{"formula": "Mn5Pt3Sb4", "sg": "P-43m", "xc": "PBE", "maximum local magnetic moment [μB]": 3.69, "μ0M [T]": 0.65, "magnitude of the spin polarisation P at the Fermi energy [%]": 91}
{"formula": "Hf2Zr3Cu3", "sg": "P63/mcm", "xc": "r²SCAN", "maximum local magnetic moment [μB]": 0.20, "μ0M [T]": 0.12, "magnitude of the spin polarisation P at the Fermi energy [%]": 2, "E(lowest non-FM order) − E(FM) [meV per magnetic atom]": 4}
{"formula": "NaBiMn2O6", "sg": "No. 46", "xc": "PBE", "maximum local magnetic moment [μB]": 2.12, "μ0M [T]": 0.00, "magnitude of the spin polarisation P at the Fermi energy [%]": 0.0, "E(lowest non-FM order) − E(FM) [meV per magnetic atom]": -6.8}
{"formula": "CrRuF8", "sg": "No. 2", "xc": "r2SCAN+U", "maximum local magnetic moment [μB]": 1.73, "μ0M [T]": 0.00, "E(lowest non-FM order) − E(FM) [meV per magnetic atom]": -20}
{"formula": "CsFeRuAs2", "sg": "No. 51", "xc": "r²SCAN", "maximum local magnetic moment [μB]": 2.98, "μ0M [T]": 0.00, "magnitude of the spin polarisation P at the Fermi energy [%]": 0.0, "E(lowest non-FM order) − E(FM) [meV per magnetic atom]": -341}
{"formula": "LiMnF4", "sg": "No. 14", "xc": "r²SCAN", "maximum local magnetic moment [μB]": 3.22, "μ0M [T]": 0.00, "E(lowest non-FM order) − E(FM) [meV per magnetic atom]": -1}
{"formula": "NaFeO2", "sg": "Fd-3m", "xc": "r²SCAN", "maximum local magnetic moment [μB]": 3.90, "μ0M [T]": 0.00, "E(lowest non-FM order) − E(FM) [meV per magnetic atom]": -30.6, "expt.": "NaFeO2 (R-3m): saturation moment per atom = 1.25 μB (in a saturating field, pulsed-field magnetization to 25 T); NaFeO2 (β, Pna21): ordered moment = 4.2 μB (for Fe, 290 K)"}
{"formula": "TiMnSi", "sg": "No. 62", "xc": "r²SCAN", "maximum local magnetic moment [μB]": 2.90, "μ0M [T]": 0.00, "magnitude of the spin polarisation P at the Fermi energy [%]": 0.0, "E(lowest non-FM order) − E(FM) [meV per magnetic atom]": -81}
{"formula": "Fe2VSb3O12", "sg": "No. 109", "xc": "r2SCAN+U", "maximum local magnetic moment [μB]": 4.00, "μ0M [T]": 0.00, "E(lowest non-FM order) − E(FM) [meV per magnetic atom]": -65}
{"formula": "FeTlAs", "sg": "No. 67", "xc": "r2SCAN+rVV10", "maximum local magnetic moment [μB]": 2.84, "μ0M [T]": 0.00, "magnitude of the spin polarisation P at the Fermi energy [%]": 0.0, "E(lowest non-FM order) − E(FM) [meV per magnetic atom]": -211.5}
{"formula": "Cs2NiO3", "sg": "P-1", "xc": "r2SCAN+U", "maximum local magnetic moment [μB]": 1.93, "μ0M [T]": 0.36}
{"formula": "NaMoO2", "sg": "R-3m", "xc": "r2SCAN+rVV10", "maximum local magnetic moment [μB]": 0.71, "μ0M [T]": 0.00, "magnitude of the spin polarisation P at the Fermi energy [%]": 0.0, "E(lowest non-FM order) − E(FM) [meV per magnetic atom]": -18}
{"formula": "KMgNbOF5", "sg": "No. 99", "xc": "r²SCAN", "maximum local magnetic moment [μB]": 0.37, "μ0M [T]": 0.00, "E(lowest non-FM order) − E(FM) [meV per magnetic atom]": -86}
{"formula": "Ba8Ni", "sg": "No. 187", "xc": "r²SCAN", "maximum local magnetic moment [μB]": 0.10, "μ0M [T]": 0.00, "magnitude of the spin polarisation P at the Fermi energy [%]": 40}
{"formula": "tetragonal V2O(PO4)", "xc": "PBE", "maximum local magnetic moment [μB]": 1.71, "μ0M [T]": 0.00, "magnitude of the spin polarisation P at the Fermi energy [%]": 0.0, "E(lowest non-FM order) − E(FM) [meV per magnetic atom]": -37, "expt.": "V2O(PO4) (C2/c): ordered moment = 1.2 μB (single crystal, for V, 4 K, single-crystal neutron diffraction); VP0.5O2.5 (alloy, C2/c): saturation moment per atom = 0.0775 μB (2 K, magnetisation)"}
{"formula": "FeAlF5", "sg": "No. 71", "xc": "r2SCAN+U", "maximum local magnetic moment [μB]": 3.42, "μ0M [T]": 0.00, "E(lowest non-FM order) − E(FM) [meV per magnetic atom]": -1}
{"formula": "CoI2", "sg": "No. 122", "xc": "r2SCAN+rVV10", "maximum local magnetic moment [μB]": 2.39, "μ0M [T]": 0.00, "E(lowest non-FM order) − E(FM) [meV per magnetic atom]": -55.3}
{"formula": "Mn2GeO4", "sg": "Pnma", "xc": "r2SCAN+U", "maximum local magnetic moment [μB]": 4.27, "μ0M [T]": 0.00, "E(lowest non-FM order) − E(FM) [meV per magnetic atom]": -21}
{"formula": "FeTiSbO6", "sg": "P42nm", "xc": "r2SCAN+U", "maximum local magnetic moment [μB]": 4.04, "μ0M [T]": 0.00, "E(lowest non-FM order) − E(FM) [meV per magnetic atom]": -10}
{"formula": "NiMnAc2O6", "sg": "No. 225", "xc": "r2SCAN+U", "maximum local magnetic moment [μB]": 2.75, "μ0M [T]": 0.48}
{"formula": "Co2WCl7", "sg": "Pm", "xc": "r2SCAN+U", "remark": "the magnetic order is undecided", "maximum local magnetic moment [μB]": 2.68, "μ0M [T]": 0.25, "E(lowest non-FM order) − E(FM) [meV per magnetic atom]": -84}
{"formula": "Ni2FeAl", "sg": "Fm-3m", "xc": "PBEsol", "maximum local magnetic moment [μB]": 2.68, "μ0M [T]": 0.82, "magnitude of the spin polarisation P at the Fermi energy [%]": 56, "E(lowest non-FM order) − E(FM) [meV per magnetic atom]": 46}
{"formula": "Ca2RuO3Br", "sg": "No. 63", "xc": "r2SCAN+rVV10", "maximum local magnetic moment [μB]": 0.57, "μ0M [T]": 0.00, "E(lowest non-FM order) − E(FM) [meV per magnetic atom]": -45}
{"formula": "BaMn2P2", "sg": "No. 139", "xc": "r²SCAN", "maximum local magnetic moment [μB]": 3.70, "μ0M [T]": 0.00, "E(lowest non-FM order) − E(FM) [meV per magnetic atom]": -506.5, "expt.": "ordered moment = 4.2 μB (ThCr2Si2-type tetragonal, powder, for Mn, neutron diffraction)"}